First-principles data

compound	space group	system	theory	remark	result	lab value
cubic CaSnO$_3$	-	-	PBEsol	-	mean atomic volume 13 Å³/atom	volume 10.97 Å³/atom (diffraction)
Ca$_4$TiN$_4$	P$\bar{1}$, #2	-	PBEsol	-	lowest zone-centre optic mode frequency (negative when imaginary) 89.97 cm-1	-
Zr$_6$CB$_5$	P4/mmm, #123	in the Zr$_6$CN$_5$ lattice	HSE06	-	calculated bandgap 0.0 eV	-
SrTe	P6$_3$/mmc, #194	-	PET-MAD-S 1.6 (machine-learned potential)	without LO-TO splitting	top zone-centre optical mode 167 cm-1	-
4H-ZnS	-	uniaxial [11$\bar{2}$0] strain of +2.4%	AM05	-	mean atomic volume 20 Å³/atom	unstrained ZnS (4-layer polytype, P63mc): volume 19.81 Å³/atom (diffraction)
LuInOSe$_2$	P4/nmm, #129	-	r2SCAN	-	calculated minimum direct energy gap 0.977 eV	-
CoNi2Ru	I4/mmm	-	HSE06	-	density of states within about 0.4 eV of the Fermi energy 0.893 states/eV per atom; mixing energy relative to CoNi$_3$ and CoRu$_3$ in the P4/mmm structure 430.7 meV atom⁻¹	-
InAl4N2As3	R3m	-	r2SCAN	-	formation energy per atom -0.4 eV per atom	-
Pb$_3$GeSn$_2$	P3m1, #156	-	PBEsol	-	mean atomic volume 36 Å³/atom	-
GaAl3P3Sb	Pmm2	on the lattice of GaAl3P3As	PBEsol	-	calculated bandgap 0.5 eV	-
CuInS$_2$	P3m1, #156	-	PET-MAD-S 1.6 (machine-learned potential)	-	mean atomic volume 19 Å³/atom	CuInS2 (I-42d): volume 21.22 Å³/atom (diffraction)
Li$_2$H$_4$O$_2$BrI	Pmm2, #25	uniaxial [001] strain of +0.5%	LDA	-	lowest zone-centre optic mode frequency (negative when imaginary) 49.90 cm-1; direction-averaged optical dielectric constant 3.410; polarization-averaged long-wavelength refractive index 1.847	-
Ga2AlPAs2	P3m1	-	r2SCAN	-	harmonic average of the effective mass of holes over crystal directions 0.182 m_e	-
WV$_2$C$_2$	R$\bar{3}$m, #166	-	SG4	-	formation energy per atom -0.3 eV per atom	-
BaSrCl4	R-3m	-	rev-vdW-DF2	-	mean atomic volume 31 Å³/atom	-
Cs$_2$PbF$_6$	P$\bar{3}$m1, #164	-	PBEsol	-	formation energy per atom -2.4 eV per atom	-
BeInAlTe$_4$	I$\bar{4}$, #82	-	r2SCAN	-	stiffness matrix element C33 56.03 GPa; stiffness matrix element C44 29.22 GPa; maximum phonon frequency at Γ (simulation cell) 427.4 cm-1; Hill-averaged Poisson ratio 0.252; v$_L$ (polycrystal) 3.568 km s⁻¹; transverse sound velocity v$_t$ of the polycrystalline aggregate 2.056 km s⁻¹	-
LiSrSb	P4/nmm, #129	-	LDA	doubtful	harmonic average of the effective mass of holes over crystal directions 0.256 m_e	-
Sc6Li2CdGa3	Immm	-	vdW-DF2	-	density of states within about 0.4 eV of the Fermi energy 0.824 states/eV per atom	-
MgZn$_3$Te$_4$	P$\bar{4}$3m, #215	+3% biaxial strain in (110), no Poisson relaxation	evGW0@r²SCAN	-	calculated minimum direct energy gap 2.294 eV	unstrained MgZn3Te4 (alloy, F-43m): band gap 2.4 eV (UV-vis-NIR transmittance)
Ag$_2$Ga$_2$STe$_3$	C2, #5	P = 4.5 GPa	PET-MAD-S 1.6 (machine-learned potential)	-	mean atomic volume 26 Å³/atom	-
Mg$_2$ZnCd$_2$O$_5$	Imm2, #44	-	LDA	-	mean atomic volume 13 Å³/atom	-
anti-Ruddlesden-Popper Ca4Sb2O	I4/mmm	-	PBEsol	-	lowest zone-centre optic mode frequency (negative when imaginary) 75.78 cm-1	-
HgCd$_4$Se$_5$	R3m, #160	-	N12-SX	-	calculated bandgap 0.9 eV	-
NbReSSe$_3$	P3m1, #156	-	r²SCAN+D3(BJ)	-	max. atomic spin moment m$_s$ 0.569 μB	-
FeC2N2SeS	Cm	-	OFR2	not the ground state	magnetization M 0.6 μB per atom	-
MgMnSe2	Cm	-	HSE06	not the ground state	formation energy per atom -1.2 eV per atom	-
Pd5AgS	P4/mmm	on the lattice of Pd5AgSe	r2SCAN	doubtful	density of states within about 0.2 eV of the Fermi energy 0.530 states/eV per atom	-
Rb$_2$SCl$_6$	Fm$\bar{3}$m, #225	-	PBEsol+D3(BJ)	without LO-TO splitting	top zone-centre optical mode 360 cm-1	-
Sn3Ge4C	P3m1	-	r2SCAN	-	density of states within about 0.2 eV of the Fermi energy 0.116 states/eV per atom	-
Na$_2$CaPbBr$_6$	R3, #146	-	PBEsol	-	CBM effective mass 1.14 m_e	-
CsRbNiO$_2$	Cmcm, #63	-	BEEF-vdW	-	mean atomic volume 27 Å³/atom	-